Computed values

Experimentally, Pd (Fm-3m) has a volume of 14.75 Å³/atom (diffraction). At the LAK level, face-centered cubic Pd shows a cell volume per atom of 16.4 Å3/atom.

According to PET-OMat-S (machine-learned potential), NiPtFeMn (Pmm2, No. 25) has a cell volume per atom of 13.1 Å3/atom.